{"compound": "chalcopyrite ZnGeSb2", "method": "HSEsol", "calculated band gap [eV]": 0.62}
{"compound": "Cu3AsTe4", "space_group": "Cm, no. 8", "method": "HSE06 hybrid DFT", "calculated band gap [eV]": 0.00}
{"compound": "strontium carbide SrC2", "space_group": "P2/c, no. 13", "method": "HSE06 hybrid DFT", "calculated band gap [eV]": 0.76}
{"compound": "TiNbCrMnNi", "space_group": "P4/nmm, no. 129", "method": "r2SCAN meta-GGA", "calculated band gap [eV]": 0.00}
{"compound": "lead tantalum oxide PbTa4O11", "space_group": "R32, no. 155", "method": "r²SCANh", "calculated band gap [eV]": 4.45, "lab value": "PbTa4O11 (R3): band gap = 3.8 eV (powder)"}
{"compound": "lithium silver fluoride Li2AgF6", "space_group": "P4_2/mnm, no. 136", "method": "PBE0", "calculated band gap [eV]": 3.12}
{"compound": "RbFeSiO4", "space_group": "P2_1/c, no. 14", "method": "r²SCAN+U", "calculated band gap [eV]": 3.47}
{"compound": "Hf3MoN6", "space_group": "R3", "method": "r2SCAN meta-GGA", "calculated band gap [eV]": 1.85}